Pb2SSe(110) surface (space group No. 123), 9.0 Å thick layer | LDA | ionization potential (IP) 4.47 eV
MnBi2Te4 (space group No. 166), ultrathin sheet, number of layers: 2 | vdW-DF-cx | ionization potential (IP) 4.77 eV
Ge2BiSbTe5 (space group Cm), (010) surface, 6.1 Å film | LDA | ionization potential (IP) 4.87 eV
2H-WS2 (space group P63/mmc), sheet, 2 layers | LDA | ionization potential (IP) 5.50 eV [lab value: WS2 (R3m): ionisation energy = 5.74 eV (film, 1 layer)]
PtSSe, ultrathin sheet | PBEsol (remark: doubtful) | ionization potential (IP) 6.34 eV
zincblende GaAs(110) surface, 8.1 Å thick layer | WC+SOC | ionization potential (IP) 4.98 eV [lab value: ionisation energy = 5.4 eV (single crystal, (110) face, cleaved surface, photoelectric yield spectra)]
2H-SiC(10-10) surface, 5.3 Å slab, dangling bonds saturated with H | HSE06@PBE | ionization potential (IP) 5.68 eV
GaAlN2, (100)-oriented slab, film thickness ca. 10 Å, Miller–Bravais indices {11-20} in the underlying hexagonal lattice | PBEsol | ionization potential (IP) 5.88 eV
SnPtSe4(110) surface (space group No. 74), 8.2 Å thick layer | r2SCAN | ionization potential (IP) 5.71 eV
SrTe, (001)-oriented slab, ~13 Å thick, outermost Sr replaced by Ca | PW91 | ionization potential (IP) 4.44 eV
cotunnite-type CaH2(010) surface, 8.8 Å thick layer | SCAN | ionization potential (IP) 4.70 eV
wurtzite AlN(10-10) surface, 8.1 Å thick layer | PBEsol | ionization potential (IP) 5.71 eV [lab value: AlN (P63mc): ionisation energy = 9.5 eV (air-exposed epitaxial film, unchanged after sputter and anneal, synchrotron ARUPS)]
alpha-Ti3O5(001) surface, 5.0 Å thick layer | r2SCAN | ionization potential (IP) 4.87 eV
PtS (space group P42/mmc), (101) surface, 12.1 Å film | HSE06@PBE | ionization potential (IP) 6.14 eV
Ga3AlAs2Bi2(010) surface (space group No. 8), 10.8 Å thick layer | PBE | ionization potential (IP) 4.52 eV
baddeleyite-type TaNO(001) surface, 7.7 Å thick layer | PBE | ionization potential (IP) 6.84 eV